| Crystal | Symmetry | System | Method | Remark | Result | observed |
|---|---|---|---|---|---|---|
| ordered Cs0.5K0.5CdP | #164 | - | TPSS | - | reciprocal of the direction-averaged inverse hole effective mass 0.095 m_e | - |
| SSc6Se2Te3 | #5 | - | DFT (r2SCAN) | - | formation energy referenced to the Immm phases of Sc3SeS2 and Sc3SeTe2 -15.49 meV atom⁻¹ | - |
| Al5HfRh2(100) slab | #139 | d_slab = 8.1 Å | DFT (PBEsol) | - | vacuum work function 4.58 eV | - |
| SrPtCuZn | R3m | Hg substituting for Zn, 1 in 8 | DFT (r2SCAN) | - | lattice parameter along the a axis 4.375 angstrom; unit-cell edge length c 15.69 angstrom; mean dopant-site bond length (CN = 6) 2.653 angstrom; per-atom volume change ΔV/V_0 1.169 % | - |
| Mg2O3Zn | #36 | - | DFT-LDA | - | formation enthalpy -2.56 eV atom⁻¹ | - |
| CoNiTiZn(100) slab | #119 | d_slab = 3.8 Å | hybrid DFT (HSE06) | - | vacuum work function 4.17 eV | - |
| In3AlAs2Sb2 | P1 | neutral In vacancy (site 1 of 3), 32-atom cell, from the pure elements | hybrid DFT (HSE06) | doubtful: it includes the strain energy of another functional's geometry | ΔE_f 3.20 eV | - |
| Ta4MoS10 | R3m | V substituting for Ta (site 4 of 4), 25% V | HSE06+D3(BJ) | - | total spin moment m_s of the cell 2.558 μ_B; largest atomic spin magnetic moment 1.174 μ_B | - |
| triclinic copper tungstate | - | titanium atom occupying a copper lattice site (TiCu), site fraction 1/4 | hybrid DFT (HSE06) | not the ground state | N(E) within ~0.4 eV of E_F 0.011 states/eV per atom; total spin moment m_s of the cell 1 μ_B; largest atomic spin magnetic moment 0.791 μ_B | - |
| Bi2Rh2Y | #59 | neutral bismuth vacancy (VBi) (10-fold site), 30-site supercell | DFT (r2SCAN) | - | average outward displacement of the defect's nearest neighbors -0.045 angstrom; max. displacement of host atoms 0.295 angstrom | - |
| NiAs-type magnesium selenide | #194 | neutral selenium interstitial (Se(i)), Se-rich limit, 36-atom supercell | hybrid DFT (HSE06) | doubtful: it includes the strain energy of another functional's geometry | ΔE_f 2.31 eV | - |
| Al2Sc3Zn | #123 | - | hybrid DFT (HSE06) | doubtful: it includes the strain energy of another functional's geometry | formation enthalpy -0.48 eV atom⁻¹ | - |
| O7PbZr3 | #11 | nitrogen atom occupying an oxygen lattice site (NO) (site 6 of 7), site fraction 1/28 | DFT (PBEsol) | doubtful: the moment doesn't fit the electron count, so bands are partly filled on this k-mesh | total spin moment m_s of the cell 0.556 μ_B; largest atomic spin magnetic moment 0.060 μ_B | - |
| SrPbPt2F12 | R-3m | - | r2SCAN-L | - | calculated band gap E_g 2.51 eV | - |
| ordered Cd0.5Zn0.5S0.5Se0.5 | #115 | copper atom occupying a zinc lattice site (CuZn) (next to 4 S), site fraction 1/8 | hybrid DFT (HSE06) | - | calculated largest energy gap near the Fermi level 1.151 eV; calculated energy gap between occupied and unoccupied states 0.689 eV; total spin moment m_s of the cell 1 μ_B; largest atomic spin magnetic moment 0.527 μ_B | Cd0.5Zn0.5S0.5Se0.5 (wurtzite, P63mc): band gap 2.43 eV (film, 300 K, optical transmission) |
| H2Hf2Pd | #139 | neutral hafnium vacancy (VHf), relative to the pure elements, supercell of 25 atoms | DFT (r2SCAN) | - | ΔE_f 1.54 eV | - |
| Al5Co2Cu5 | #156 | - | EAM (force field) | doubtful: it relaxed to a cell whose proportions differ from the given one's by over 8% | elastic stiffness c44 26.42 GPa; Hill-averaged Poisson ratio 0.355 | - |
| Al7As5N2 | #8 | cadmium atom occupying an aluminum lattice site (CdAl) (site 4 of 4), site fraction 1/14 | hybrid DFT (HSE06) | doubtful: it includes the strain energy of another functional's geometry | energy of substitution 1.91 eV | - |
| HfPtS8TiZr | #10 | - | rev-vdW-DF2 | doubtful: the cell and its end members may not have kept one structure | formation energy referenced to the P2/m phases of Zr2TiPtS8 and Hf2TiPtS8 0.255 meV atom⁻¹ | - |
| MgZnSiO4 | P2/m | - | vdW-DF | doubtful: it includes the strain energy of another functional's geometry | formation enthalpy -2.35 eV atom⁻¹ | - |
| CuIn3La3Pt2 | #189 | - | AM05 | - | N(E) within ~0.2 eV of E_F 0.612 states/eV per atom | - |
| BaPd2Sb2(100) slab | #129 | d_slab = 9.4 Å | HSE12s | - | vacuum work function 3.86 eV | - |
| Ag7Cu3 | P4mm | (110) surface, 4.0 Å film | optPBE-vdW | doubtful: it includes the strain energy of another functional's geometry | surface energy σ 1.04 J m⁻² | - |
| AsIrZr | #187 | - | DFT (PBEsol) | - | V/N 16.3 A^3/atom | - |
| ordered Ta2Se0.25S0.75 | #107 | - | rev-vdW-DF2 | - | V/N 17.5 A^3/atom | - |
| Br5ClTi3 | #8 | - | HSE06+D3 | - | V/N 22.1 A^3/atom | - |
| Ga2Na2O2SSe | #6 | neutral sulfur antisite on the selenium site (SSe), relative to the pure elements, supercell of 32 atoms | DFT (r2SCAN) | - | ΔE_f -0.36 eV | - |
| Zr4Mo4CN7 | Pm | neutral Mo vacancy (site 1 of 4), 32-atom cell, from the pure elements | PET-OMAD-S (machine-learned potential) | - | ΔE_f 1.19 eV | - |
| Hf4Se10Ta | #164 | - | optB88-vdW | - | N(E) within ~0.4 eV of E_F 0.202 states/eV per atom | - |
| C2NY6 | #12 | - | PET-MAD-S 1.6 (machine-learned potential) | without LO-TO splitting | ω_max(Γ) 455 cm^-1 | - |
| Ta9Nb2 | C2/m | (001) surface, 10.9 Å film | hybrid DFT (HSE06) | doubtful: it includes the strain energy of another functional's geometry | surface energy σ 2.96 J m⁻² | - |
| LiNaO2Zn | #156 | indium atom occupying a zinc lattice site (InZn), site fraction 1/9 | hybrid DFT (HSE06) | - | calculated largest energy gap near the Fermi level 2.813 eV; calculated energy gap between occupied and unoccupied states 0.000 eV | - |